Computed values

Crystal & Symmetry & Theory & Compression modulus [GPa] & lab value \\
\hline
Ca$_6$LiNi$_3$O$_{12}$ & R$\bar{3}$, no. 148 & r²SCAN & 131 & - \\
B$_2$Co$_3$Hf & R$\bar{3}$m, no. 166 & r²SCAN & 272 & - \\
MgO$_8$Ru$_2$ & P1, no. 1 & r2SCAN+rVV10 & 15 & - \\
Al$_4$CoFe$_3$ & P1, no. 1 & r²SCAN & 134 & - \\
F$_2$Sr & P4/nmm, no. 129 & r²SCAN & 69 & F2Sr (fluorite, Fm-3m): bulk modulus = 69.44 GPa (295 K, isothermal, ultrasonic pulse) \\
Cu$_3$O$_8$V$_2$ & R$\bar{3}$m, no. 166 & r2SCAN+U & 124 & Cu3O8V2 (phase not stated): bulk modulus = 52 GPa \\
Co2PtGe & I-4m2 & r²SCAN & 176 & - \\
Mn4CuZnGa2 & R-3m & r²SCAN & 91 & - \\
CaPb$_3$Se$_4$ & Pm$\bar{3}$m, no. 221 & r2SCAN+rVV10 & 54 & - \\
Al$_2$O$_5$Si & C2/m, no. 12 & r²SCAN & 178 & Al2O5Si (sillimanite, Pnma): bulk modulus = 166.4 GPa (single crystal, Reuss average of single-crystal stiffnesses, Brillouin scattering) \\
Mn4Fe3S7 & Pmmn & r²SCAN & 20 & - \\
PaRb$_2$Te$_6$Ti & Fm$\bar{3}$m, no. 225 & r2SCAN+rVV10 & 45 & - \\
trirutile Bi$_2$MgO$_6$ & - & r2SCAN+rVV10 & 147 & - \\
Ti2NiB3 & Pmmm & r²SCAN & 238 & - \\
Fe$_3$Mn$_2$ & Cmme, no. 67 & r²SCAN & 100 & Fe3Mn2 (alloy, Fm-3m): bulk modulus = 123 GPa (293 K, ultrasonic pulse-echo overlap) \\
GaN$_2$Ti$_4$ & Cmcm, no. 63 & r²SCAN & 195 & - \\
Ca$_2$O$_4$Si & Cm, no. 8 & r²SCAN & 101 & Ca2O4Si (P21/c): bulk modulus = 103 GPa (powder) \\
cubic O$_3$PbV & Pm$\bar{3}$m, no. 221 & r²SCAN & 201 & - \\
Ba$_3$Ir$_2$KNbO$_{12}$ & R3m, no. 160 & r²SCAN & 117 & - \\
Fe$_8$In$_4$O$_{24}$SrV$_2$ & P$\bar{3}$m1, no. 164 & r2SCAN+U & 159 & - \\
Fe$_2$Ga$_2$O$_8$V & P2$_1$/m, no. 11 & r2SCAN+U & 167 & - \\
Fe$_3$Mn$_4$Se$_8$ & P$\bar{3}$m1, no. 164 & r²SCAN & 69 & - \\
Be$_6$Mn$_{23}$ & R3m, no. 160 & r²SCAN & 81 & - \\
Pd2MnIn & Fm-3m & r²SCAN & 137 & - \\